Calculated properties

Li2InGaS4 [I-4] / MACE-MPA-0 (machine-learned potential) / C44: 32.68 GPa / ν (Hill average): 0.275 / aggregate compressional wave velocity VP: 4.774 km s⁻¹ / speed of sound (shear waves, polycrystal): 2.659 km s⁻¹ / Debye temperature ΘD from the average sound velocity: 314.6 K
YScIn2N4 [R3m] / DFT (PBEsol) / incompressibility: 182 GPa
MnSi2 [P6422] / MS-PBEl / mean density of states in a window of roughly ±0.2 eV centred on EF: 0.295 states/eV per atom / spin polarisation near the Fermi level: 100 % / maximum spin magnetic moment on a single atom: 1.130 Bohr magnetons
rhombohedral Al4C3, +2% isotropic strain within the (10-10) plane / hybrid DFT (HSE06) / calculated band gap: 1.92 eV [measured: unstrained Al4C3 (R-3m): band gap = 3.0 eV (approximate value)]
HfZr2TiO8 [Cmmm] / DD-PBE0 / calculated band gap: 4.21 eV
h-BN-type MgO, -0.75% isotropic strain within the (11-20) plane / MACE-MPA-0 (machine-learned potential) / mean atomic volume: 11.2 A^3/atom [measured: unstrained MgO (Fm-3m): volume = 9.35 Å³/atom (300 K, diffraction)]
Ba3Ca [Fm-3m] / rMS-RPBEl / mean density of states in a window of roughly ±0.2 eV centred on EF: 1.660 states/eV per atom
Zr2InAl [P4/mmm], +0.5% isotropic strain within the (100) plane / HISS / calculated band gap: 0.00 eV
CaRhO6Cl [P312] / DFT (PBEsol) / calculated band gap: 0.75 eV
MnIr2Al3 [P4/mmm] / SOGGA / magnetization M: 0.26 Bohr magnetons per atom
YCuSe2 [Pnma] / PET-OMat-S (machine-learned potential) / E_form: -1.22 eV per atom
Ba2Ta2O7 [Imma], lattice fixed to that of Ba2Bi2O7 / SevenNet-l3i5 (machine-learned potential) / lowest optical phonon frequency at Γ (imaginary shown as negative): -275.0 cm⁻¹
In2NP [Pmm2] / MACE-MPA-0 (machine-learned potential) / mean atomic volume: 20.7 A^3/atom
MgZnGeO4 [Cmc21] / DFT (r2SCAN) / static relative permittivity: 17.5
delafossite CuGaO2 / hybrid DFT (HSE06) / calculated band gap: 2.41 eV [measured: band gap = 2.55 eV (powder, optical absorption)]
Ir2PdZn3 [Cmmm] / PET-OMAD-S (machine-learned potential) / arithmetic mean of the Voigt and Reuss shear moduli: 76.99 GPa / E_Hill: 204.6 GPa / ν (Hill average): 0.329 / aggregate compressional wave velocity VP: 4.615 km s⁻¹ / speed of sound (shear waves, polycrystal): 2.332 km s⁻¹ / Debye temperature ΘD from the average sound velocity: 327.4 K
Al5As2Sb3 [R3m] / rMS-RPBEl / average electron effective mass: 0.14 mₑ
TiMo2Si2C5 [P3m1] / DFT (r2SCAN) / a-axis lattice constant: 3.168 Å / cell length c: 13.59 Å / ρ: 5.006 g/cm^3 / mean NN distance: 1.946 Å
PtCu2Al3 [Cmmm] / SCAN (remark: doubtful: it includes the strain energy of another functional's geometry) / E_form: -0.64 eV per atom
Ti2Al [Immm] / DFT (r2SCAN) / E_form: -0.32 eV per atom
Ge4P5N3 [R3] / DFT (LDA) (remark: doubtful: the cell and its end members may not have kept one structure) / mixing energy relative to GeN2 and GeP2 in the Pa-3 structure: 152.6 meV atom⁻¹
In2Ga2BAs5 [I-4m2], +3% uniaxial strain along [110] / DFT (r2SCAN) / average lateral strain: -0.881 %
LuO3 [Cmcm], -2% isotropic strain within the (001) plane / DFT (r2SCAN) / lowest optical phonon frequency at Γ (imaginary shown as negative): -316.2 cm⁻¹
Sc2MnNbO7 [Cm] / TPSS / maximum spin magnetic moment on a single atom: 3.458 Bohr magnetons